Compound; Space group; System; Method; Remark; Result; measured
orthorhombic PtZrS₄; Imma, No. 74; -; r2SCAN; -; calculated band-gap energy 0.8 eV; -
tetragonal In₃P₂As (1 0 0); I4/mmm, No. 139; slab thickness = 5.9 Å; LDA; -; mean density of states in a window of roughly ±0.2 eV centred on EF 0.785 states/eV per atom; -
Mn3Pt; P63/mmc; -; PBE; doubtful: it includes the strain energy of another functional's geometry; E_form -0.1 eV atom⁻¹; -
M'-type TaYO₄ (0 1 0); -; slab thickness = 16.6 Å; PBEsol; -; calculated band-gap energy 4.1 eV; TaYO4 (P2/c): optical gap = 5.1 eV (at an unstated temperature, from absorption and luminescence, on a powder)
kalininite (Cr₂ZnS₄); -; -; HSE06; -; magnetic moment per atom 0.9 μB/atom; saturation moment per atom = 0.8571 μB (single crystal, in a saturating field, 1.5 K, pulsed-field magnetisation)
tetragonal Zn₂Mg₆BN; P4/mmm, No. 123; neutral vacant B site, 40 atoms per supercell; PBE; -; "average outward displacement of the defect's nearest neighbors -0.022 Å; maximum host-atom displacement Δr_max 0.140 Å"; -
orthorhombic Ni₅CoFePt; Immm, No. 71; -; PET-OMat-S (machine-learned potential); -; "GH 93.33 GPa; Young's modulus E in the Hill approximation 241.6 GPa; highest Γ-point phonon frequency of the simulation cell 283.4 1/cm; ΔE_mix vs. Fm-3m PtFeNi₆ and Fm-3m PtFeCo₆ 1.433 meV per atom"; -
orthorhombic Cd₅S₂Se₂Te (1 0 0); Imm2, No. 44; slab thickness = 8.6 Å; PBEsol; -; EA 4.2 eV; -
W4MoC5; Cm; neutral C vacancy (site 5 of 5), 30-atom cell, from the pure elements; vdW-DF-C09; doubtful: it includes the strain energy of another functional's geometry; E_f 2.9 eV; -
tetragonal HgCu₂I₄ (1 0 1); -; slab thickness = 11.1 Å; PBE; -; "average distance from each atom to its closest neighbor 2.612 Å; separation of the film's two opposite outermost atomic planes 10.09 Å; shortest interatomic distance 2.543 Å"; -
orthorhombic Ti₃NbC₄; Pmmm, No. 47; -; PBEsol; -; E_form -0.9 eV atom⁻¹; -
orthorhombic AlInSc₂N₄; Pmm2, No. 25; neutral Al-on-In antisite defect, 32-atom supercell, referenced to the pure elements; vdW-DF2; doubtful: it includes the strain energy of another functional's geometry; E_f -4.5 eV; -
InBiS₃; -; Sn substituting for In in a sheet, 1/7 substitution; HSE06@PBE; -; "calculated largest Eg near the Fermi energy 1.122 eV; calculated gap between the highest occupied and lowest unoccupied levels 0.600 eV; total magnetization of the cell 1 μ_B; maximum local spin moment 0.158 μ_B"; -
rock-salt InN (0 0 1); -; slab thickness = 14.0 Å; PBE; -; mean density of states in a window of roughly ±0.2 eV centred on EF 0.047 states/eV per atom; -
cubic InAs (1 1 0); F-43m, No. 216; slab thickness = 8.8 Å; LDA; -; EA 4.3 eV; electron affinity = 4.9 eV (single crystal, (110) face, photoelectric threshold minus gap)
AlInO3; R32; -; PBEsol; -; bulk modulus B 201 GPa; -
orthorhombic CuAl₂ (0 0 1); Immm, No. 71; slab thickness = 16.6 Å; r2SCAN+D3(BJ); doubtful: it includes the strain energy of another functional's geometry; γ_surf 1.3 J/m²; -
Ta6AuSb; Pm-3; -; SevenNet-0 (machine-learned potential); -; mean atomic volume 18 Å^3/atom; -
monoclinic Ga₅InAsSb₅; Cm, No. 8; -; PBE; -; mean atomic volume 30 Å^3/atom; -
CsCl-type AlNi (1 1 0); -; slab thickness = 6.1 Å; r2SCAN; doubtful: it includes the strain energy of another functional's geometry; γ_surf 1.8 J/m²; -
monoclinic Mo₃WN₄; Cm, No. 8; vanadium substituting for W (site 1 of 2), 1/4 substitution; r2SCAN; -; "lattice parameter a 10.01 Å; lattice constant b 5.704 Å; cell length c 5.607 Å; mean distance between the dopant and its 6 nearest neighbours 2.141 Å; volume change per atom -0.877 %"; -
Mg4SeTe3; P3m1; -; r2SCAN+rVV10; doubtful: it includes the strain energy of another functional's geometry; E_form -1.1 eV atom⁻¹; -
trigonal HfSeTe; P3m1, No. 156; nanosheet, 2-layer slab; rev-vdW-DF2; -; mean density of states in a window of roughly ±0.2 eV centred on EF 0.156 states/eV per atom; -
Zr₄S₄TeSe₃; -; nanosheet; PBE; -; "average distance from each atom to its closest neighbor 2.625 Å; thickness d from the bottommost to the topmost atom 3.315 Å; lattice parameter a 7.517 Å; average nearest-neighbor distance around Se (CN = 3) 2.710 Å; average nearest-neighbor distance around Te (CN = 3) 2.929 Å"; -